Computed values

| formula | symmetry | system | experiment | functional | result |
|---|---|---|---|---|---|
| ordered In0.5Ga0.5N | P3m1 | Hg-for-In substitution, site fraction 1/9 | - | DFT (PBE) | lattice constant a 3.389 Å; lattice constant c 5.613 Å; mean distance from the doped site to its 4 nearest neighbours 2.259 Å; change in volume per atom 0.408 % |
| Sc3AlN4 | C2/m | - | - | r2SCAN meta-GGA | lattice constant a 10.31 Å; lattice constant b 3.113 Å; lattice constant c 5.414 Å |
| ordered W0.5Mo0.5Si2 | P21/m | - | - | DFT (PBEsol) | lattice constant a 4.518 Å; lattice constant b 4.523 Å; lattice constant c 7.831 Å |
| TaHfSi | Amm2 | Y-for-Hf substitution (next to 6 Si and 4 Ta), Y doping level: 25% | - | DFT (PBE) | lattice constant a 4.515 Å; lattice constant b 3.536 Å; lattice constant c 13.58 Å; mean distance from the doped site to its 10 nearest neighbours 2.955 Å; change in volume per atom 2.766 % |
| Cd4ZnTe5 | P1 | - | - | DFT (PBEsol) | lattice constant a 4.523 Å; lattice constant b 7.841 Å; lattice constant c 10.15 Å; density 5.828 g/cm³; mean distance to the nearest neighbour 2.738 Å; mean distance from Cd to its 4 nearest neighbours 2.806 Å |
| ordered Mo0.5W0.5Se2 | P-6m2 | - | - | PBE+D3(BJ) | lattice constant a 3.279 Å; lattice constant c 12.76 Å |
| tungstic oxide | P-421m | - | - | r2SCAN meta-GGA | lattice constant a 7.592 Å; lattice constant c 3.892 Å |
| dimolybdenum nitride | R-3m | - | Mo2N (phase not stated): density = 9.46 g/cm³ | DFT (PBE) | lattice constant a 2.901 Å; lattice constant c 14.94 Å; density 9.419 g/cm³; mean distance to the nearest neighbour 2.150 Å; shortest distance between two atoms 2.150 Å |
| ordered InSe0.5S0.5 | P-3m1 | - | - | PBE+D3(BJ) | lattice constant a 3.953 Å; lattice constant c 16.41 Å; density 5.094 g/cm³; mean distance to the nearest neighbour 2.595 Å; mean spacing of the layers 8.207 Å |
| 1T-SnSSe | - | - | - | PBE+D3(BJ) | lattice constant a 3.754 Å; lattice constant c 5.910 Å; density 5.290 g/cm³; mean distance to the nearest neighbour 2.643 Å; mean spacing of the layers 5.910 Å |
| M-yttrium orthotantalate | C2/c | - | b = 10.922 Å (powder X-ray diffraction, on the paper's own axes) | DFT (PBE) | lattice constant a 7.029 Å; lattice constant b 11.07 Å; lattice constant c 5.095 Å |
| ordered Ta0.5Nb0.5N | Pmm2 | - | - | DFT-LDA | lattice constant a 2.850 Å; lattice constant b 2.918 Å; lattice constant c 5.052 Å |
| Zn5MgTe6 | P1 | - | - | DFT (PBEsol) | lattice constant a 4.315 Å; lattice constant b 7.111 Å; lattice constant c 11.47 Å |
| ordered Sn0.25Ge0.75S0.5Se0.5 | Pm | - | - | rVV10 | lattice constant a 4.460 Å; lattice constant b 3.920 Å; lattice constant c 11.21 Å |
| ordered MoS0.5Se1.5 | P-3m1 | Sn-for-Mo substitution (next to 3 S and 3 Se), site fraction 1/12 | - | r²SCAN+D3(BJ) | lattice constant a 3.310 Å; lattice constant c 25.59 Å; mean distance from the doped site to its 6 nearest neighbours 2.639 Å; change in volume per atom 2.264 % |
| L21 SnMnNi2 | - | - | a = 6.048 Å (L2_1 (Heusler)) | DFT (PBE) | lattice constant a 6.059 Å; density 8.692 g/cm³; mean distance to the nearest neighbour 2.623 Å; mean distance from Mn to its 8 nearest neighbours 2.623 Å |
| MoTaS4 | P-6m2 | Br-for-S substitution (next to 3 Ta), site fraction 1/16 | - | PBE+D3(BJ) | lattice constant a 3.232 Å; lattice constant c 12.16 Å; mean distance from the doped site to its 3 nearest neighbours 2.656 Å; change in volume per atom 1.484 % |
| ordered In0.4Ga0.6As0.2Sb0.8 | Cm | Ge-for-In substitution (next to 2 As and 2 Sb), Ge doping level: 25% | - | r2SCAN meta-GGA | lattice constant a 14.51 Å; lattice constant b 4.413 Å; lattice constant c 10.70 Å; mean distance from the doped site to its 4 nearest neighbours 2.652 Å; change in volume per atom -0.501 % |
| K2PtC2 | P-3m1 | B substituting for C, 8.33% B | - | r2SCAN meta-GGA | lattice constant a 5.155 Å; lattice constant c 5.236 Å; mean distance from the doped site to its nearest neighbour 1.402 Å; change in volume per atom 1.445 % |
| Mn3As2 | C2/m | - | a = 13.167, b = 3.681, c = 8.988 Å (monoclinic, room-temperature stable, 250 K, neutron powder diffraction, on the paper's own axes) | DFT (PBEsol) | lattice constant a 12.34 Å; lattice constant b 3.473 Å; lattice constant c 8.215 Å; density 7.857 g/cm³; mean distance to the nearest neighbour 2.412 Å; β of the conventional cell 130.9 ° |
| NiLiOS | R3m | - | - | DFT (PBEsol) | lattice constant a 3.043 Å; lattice constant c 16.50 Å; density 4.279 g/cm³; mean distance to the nearest neighbour 2.055 Å; shortest distance between two atoms 1.981 Å |
| GaAl2PAs2 | Cm | Te substituting for P, 16.7% Te | - | r2SCAN meta-GGA | lattice constant a 13.25 Å; lattice constant b 3.985 Å; lattice constant c 5.622 Å; mean distance from the doped site to its 4 nearest neighbours 2.675 Å; change in volume per atom 1.802 % |
| ordered Hf0.25Zr0.25Ti0.5O2 | Imm2 | Sb-for-Ti substitution (site 1 of 2), site fraction 1/6 | - | DFT (PBE) | lattice constant a 6.757 Å; lattice constant b 6.781 Å; lattice constant c 6.279 Å; mean distance from the doped site to its 6 nearest neighbours 2.092 Å; change in volume per atom 1.740 % |
| MoSiC2 | P3m1 | Ga-for-Si substitution (site 1 of 2), Ga doping level: 12.5% | - | r2SCAN meta-GGA | lattice constant a 3.142 Å; lattice constant c 10.95 Å; mean distance from the doped site to its 4 nearest neighbours 2.011 Å; change in volume per atom 1.223 % |